SnPt₃S₃Se₅ (space group #6), +1% biaxial strain in the (001) plane; HSE06+D3(BJ); theoretical VBM–CBM gap: 0.7 eV
M-type lutetium tantalate (space group #15); HSEsol; theoretical VBM–CBM gap: 5.6 eV
Al₂Ti₂O₇ (space group #15), +1.5% uniaxial strain along [001]; HSE06; theoretical VBM–CBM gap: 5.4 eV
Sr₄Li₄AsPBi₂ (space group #187); M05-2X; theoretical VBM–CBM gap: 3.8 eV
Mg4Sn3 (space group Immm), at 1.5 GPa; r2SCAN; theoretical VBM–CBM gap: 0.0 eV
Mg₄AlSe₅ (space group #139); HSE06; theoretical VBM–CBM gap: 0.0 eV
CH2ClI (space group Pna21), at 4 GPa; TASK; theoretical VBM–CBM gap: 3.7 eV
CS₁₄ (space group #166), at 4.5 GPa; r2SCAN0; theoretical VBM–CBM gap: 4.1 eV
MgAl₁₀O₁₆ (space group #160), -1.6% uniaxial strain along [1-100]; r2SCAN; theoretical VBM–CBM gap: 5.6 eV
C5H12Cl2N4OZn (space group P-1), at 6 GPa; DD-PBE0; theoretical VBM–CBM gap: 6.9 eV
HfTi₂C₂ (space group #156); PBEsol+DMFT; theoretical VBM–CBM gap: 0.0 eV
BiInSe₃ (space group #160); r2SCAN+D3(BJ); theoretical VBM–CBM gap: 1.1 eV; vs experiment: BiInSe3 (alloy, R-3m): band gap 0.85 eV (film, optical)
C10H10Cl4N2Pt (space group C2/m); HSE06+D3(BJ); theoretical VBM–CBM gap: 2.0 eV
WCoGe (space group Pnma), on the lattice of TiCoGe; N12; theoretical VBM–CBM gap: 0.0 eV
Zr₄VCrN₆ (space group #12); PBEsol; theoretical VBM–CBM gap: 0.0 eV
Ca₂AlBiO₆ (space group #87); HSE06; theoretical VBM–CBM gap: 3.1 eV